DFT results

r2SCAN meta-GGA run on CdThF6 (cadmium thorium fluoride) (space group No. 65) finished: volume = 12.5 Å³ per atom
HSEsol run on BaPb2F6 (barium lead fluoride) (space group No. 189) finished: volume = 15.9 Å³ per atom
r2SCAN meta-GGA run on V3Re5B4 (vanadium rhenium boride) (space group No. 1) finished: volume = 11.1 Å³ per atom
r2SCAN meta-GGA run on Ba2HfO4 (barium hafnium oxide) (space group No. 139) finished: volume = 16.7 Å³ per atom
r2SCAN+rVV10 run on (H2O2)(Br2) (space group P21/c) finished: volume = 16.1 Å³ per atom
r2SCAN meta-GGA run on Mn6Pt9Ga4 (space group C2/m) finished: volume = 15.2 Å³ per atom
r2SCANh run on BaBiFO2 (space group No. 51) finished: volume = 20.7 Å³ per atom
r2SCAN+U run on Ba2NiO6Te (space group No. 166) finished: volume = 14.0 Å³ per atom; vs experiment: volume 13.87 Å³/atom (diffraction)
r2SCAN meta-GGA run on CrTh2VS6 (chromium thorium vanadium sulfide) (space group No. 11) finished: volume = 20.6 Å³ per atom
DFT (PBE) run on scheelite-type terbium arsenate finished: volume = 12.1 Å³ per atom; vs experiment: TbAsO4 (I41/amd): volume 13.33 Å³/atom (diffraction)
optB86b-vdW run on NaSnN (sodium tin nitride) (space group No. 186) finished: volume = 17.7 Å³ per atom; vs experiment: volume 17.44 Å³/atom (220 K, diffraction)
DFT (PBE) run on sodium orthoborate (space group No. 63) finished: volume = 12.3 Å³ per atom; vs experiment: Na3BO3 (P21/c): volume 12.18 Å³/atom (diffraction)
r2SCAN+rVV10 run on Ca(HSO4)2·H2O (space group No. 15) finished: volume = 11.8 Å³ per atom
r2SCAN+rVV10 run on BiCuI4 (bismuth copper iodide) (space group No. 74) finished: volume = 36.8 Å³ per atom
r2SCAN+rVV10 run on CrTiBr6 (space group P-31c) finished: volume = 27.6 Å³ per atom
r2SCAN+rVV10 run on CsIn4Br5 (cesium indium bromide) (space group No. 79) finished: volume = 37.1 Å³ per atom